Computed values

According to DFT (r2SCAN), LuBaO₆Br [#149] (at 3 GPa) has an average volume per atom of 15.1 Å³ per atom.

At the DFT-PBEsol level, Cu₃AgIr [#8] (+1.2% biaxial strain in the (001) plane) shows an average volume per atom of 13.3 Å³ per atom.

At the r²SCAN+D3(BJ)-ATM level, PdBaGe₃ [#107] shows an average volume per atom of 21.5 Å³ per atom.

At the GFN1-xTB (tight binding) level, Al₄InP₃As₂ [#44] shows an average volume per atom of 22.3 Å³ per atom.

According to DFT (r2SCAN), ZnKSH [#166] has an average volume per atom of 19.5 Å³ per atom.

According to AM05, Sn2GeSi9 [P3m1] has an average volume per atom of 22.4 Å³ per atom.

At the DFT (LDA) level, MoTaS₃Se [#156] shows an average volume per atom of 18.3 Å³ per atom.

At the r²SCAN+SOC level, GaAlSe₃ [#9] shows an average volume per atom of 28.0 Å³ per atom.

According to r²SCAN-L, W₂MoTi₃Ge₂Si [#38] has an average volume per atom of 15.5 Å³ per atom.

Experimentally, MgCo6P4 (P-6m2) has a volume of 11.62 Å³/atom (diffraction). At the hybrid DFT (HSE06) level, MgCo6P4 [P-6m2] shows an average volume per atom of 10.9 Å³ per atom.

According to DFT (r2SCAN), Ga₄P₃Bi [#160] has an average volume per atom of 22.9 Å³ per atom.

According to DFT-PBEsol, AlB₂As₃ [#44] has an average volume per atom of 16.4 Å³ per atom.